| crystal | space group | theory | remark | calculated band gap E$_{g}$ [eV] | measured |
|---|---|---|---|---|---|
| triclinic Ag$_{2}$F$_{8}$KZr | P$\bar{1}$, No. 2 | DFT (r2SCAN) | - | 0.00 | - |
| CsAgCl2 | P4/nmm | hybrid DFT (HSE06) | - | 3.59 | CsAgCl2 (Cmcm): optical gap = 4.38 eV (powder, indirect, microcrystals grown with NaCl additive (Na/Ag = 0.5), Tauc plot) |
| orthorhombic ordered Ba$_{0.5}$Ca$_{0.5}$ZrO$_{3}$ | Pmc2$_{1}$, No. 26 | hybrid DFT (HSE06) | - | 5.14 | - |
| CsInCl3 | Fm-3m | hybrid DFT (HSE06) | - | 2.04 | CsInCl3 (charge-ordered distorted double perovskite, I4/m): optical gap = 2.9 eV (300 K, optical absorbance in diamond anvil cell) |
| monoclinic BeLu$_{2}$O$_{4}$ | P2$_{1}$/m, No. 11 | hybrid DFT (HSE06) | - | 5.60 | - |
| Li2LuYTe4 | R-3m | hybrid DFT (HSE06) | - | 1.64 | - |
| monoclinic Cl$_{3}$PZn$_{3}$ | Pm, No. 6 | hybrid DFT (HSE06) | - | 2.75 | - |
| orthorhombic Cr$_{3}$KO$_{4}$ | Pmmm, No. 47 | r²SCAN+U | - | 0.00 | - |
| Sn2GeTe3 | P-3m1 | hybrid DFT (HSE06) | - | 0.28 | - |
| orthorhombic CaO$_{4}$SrTi | Aem2, No. 39 | hybrid DFT (HSE06) | - | 3.60 | - |
| cubic F$_{6}$HfMg | Fm$\bar{3}$m, No. 225 | DD-RSH-CAM with spin-orbit coupling | - | 14.51 | - |
| AgLaO2 | R-3m | DFT (PBEsol) | - | 2.97 | - |
| LaPtGe | P-6m2 | DFT (r2SCAN) | - | 0.00 | LaPtGe (I41md): band gap = 0 eV (a metal, no gap) |
| orthorhombic Cu$_{2}$S$_{4}$SnTl$_{2}$ | C222, No. 21 | HSEsol | - | 1.51 | Cu2S4SnTl2 (Ibam): band gap = 1.4 eV (powder) |
| cubic Pt$_{5}$Tm | F$\bar{4}$3m, No. 216 | DFT (r2SCAN) | 4f levels left out | 0.00 | - |
| trigonal F$_{6}$MnNi$_{2}$ | P312, No. 149 | DFT (PBE) | - | 0.61 | - |
| hexagonal Fe$_{3}$MnZr$_{2}$ | P6$_{3}$/mmc, No. 194 | DFT (r2SCAN) | - | 0.00 | - |
| monoclinic Br$_{4}$O$_{2}$Rb$_{6}$ | C2/c, No. 15 | hybrid DFT (HSE06) | - | 3.06 | - |
| cubic CsNa$_{2}$Sb | Fm$\bar{3}$m, No. 225 | HSEsol | - | 1.24 | - |
| LiBC3 | Pmma | DFT (r2SCAN) | - | 0.00 | - |
| YbHfO3 | R3c | hybrid DFT (HSE06) | - | 2.14 | - |
| cubic calcium chloride | Fm$\bar{3}$m, No. 225 | DD-r²SCANH | - | 7.96 | CaCl2 (Pnnm): band gap = 10.5 eV (single crystal, XPS and quantum yield) |
| rhombohedral magnesium hydroxide chloride | R3m, No. 160 | rev-vdW-DF2 | - | 4.30 | - |
| orthorhombic lithium strontium germanate | Pmn2$_{1}$, No. 31 | hybrid DFT (HSE06) | - | 5.84 | - |
| tetragonal BaHgSnTe$_{4}$ | I$\bar{4}$, No. 82 | r²SCAN+rVV10 | - | 0.37 | - |
| Nd2NiGaO6 | P-1 | r²SCAN+U | 4f levels left out | 0.33 | - |
| rock-salt gadolinium monoxide | - | DFT (r2SCAN) | - | 0.00 | - |
| tetragonal LiPd$_{2}$Sb$_{2}$Ti | I$\bar{4}$2d, No. 122 | DFT (PBE) | - | 0.00 | - |
| orthorhombic Ba$_{3}$O$_{3}$Si | Cmce, No. 64 | DFT (r2SCAN) | - | 1.07 | - |
| tetragonal BrMn$_{3}$O$_{4}$ | P4/nmm, No. 129 | DFT (PBE) | - | 1.22 | - |
| Li2BaSnSe4 | I-42m | hybrid DFT (HSE06) | - | 2.62 | band gap = 2.18 eV (powder) |
| double perovskite MgO$_{6}$Pb$_{2}$Te | R$\bar{3}$, No. 148 | hybrid DFT (HSE06) | - | 4.02 | - |